Calculated properties

| compound | space group | case | theory | remark | result | experiment |
|---|---|---|---|---|---|---|
| HgNa₄P₂ | R-3m, #166 | - | DFT-HSE06 | - | computed Eg 1.6 eV | - |
| GaK₃P₂ | C2/c, #15 | - | DFT-PBEsol | without LO-TO splitting | ω_max(Γ) 480 cm⁻¹ | - |
| HfMn₂S₈Zr₂ | C2/m, #12 | - | PBEsol+DMFT | - | largest lasting magnetic moment of any d shell in the paramagnetic regime 4.385 μ_B; largest unscreened (instantaneous) d-shell local moment 4.442 μ_B | - |
| Ba2SrCl6 | P-62m | - | SevenNet-l3i5 (machine-learned potential) | - | mean atomic volume 29 A^3/atom | - |
| AuNi₄Ti | F-43m, #216 | pressure: 2.5 GPa | DFT-r2SCAN | - | D(E) averaged from about 0.2 eV below to about 0.2 eV above EF 0.608 states/eV per atom | - |
| B2 GaRu | - | - | DFT-r2SCAN | - | a-axis lattice constant 3.000 Å; volumetric mass density 10.50 g cm⁻³; average nearest-neighbor distance ⟨dNN⟩ 2.598 Å; shortest Ga–X distance (X in the first shell) 2.598 Å; longest Ga bond length in the first coordination shell 2.598 Å | a = 3.01 Å (diffraction) |
| AlCo₃Pd₃Pt | C2/c, #15 | - | DFT-PBEsol | - | volumetric mass density 11.39 g cm⁻³; average nearest-neighbor distance ⟨dNN⟩ 2.597 Å; a-axis lattice constant 5.247 Å; b-axis lattice constant 15.21 Å; cell parameter along the c axis 5.252 Å; angle between the a and c axes of the conventional cell 91.79 ° | - |
| CoFe₃MnPd | P3m1, #156 | pressure: 20 GPa | DFT-r2SCAN | - | relative change in volume ΔV/V0 -9.692 % | - |